DFT results

crystal, space group, case, experiment, functional, mean atomic volume [Å³/atom]
spinel Lu2CdSe4, -, (110)-plane biaxial strain: +1.5%, -, PET-OMat-S (machine-learned potential), 28.6
GeSi2O6, C2, -, -, rigid-ion Morse (force field), 13.7
Ga3Al2N2As3, R3m, -0.75% strain applied along the [0001] axis, -, PBE, 18.3
1T-SnSe2, P-3m1, -, volume = 25.74 Å³/atom (diffraction), LDA, 25.0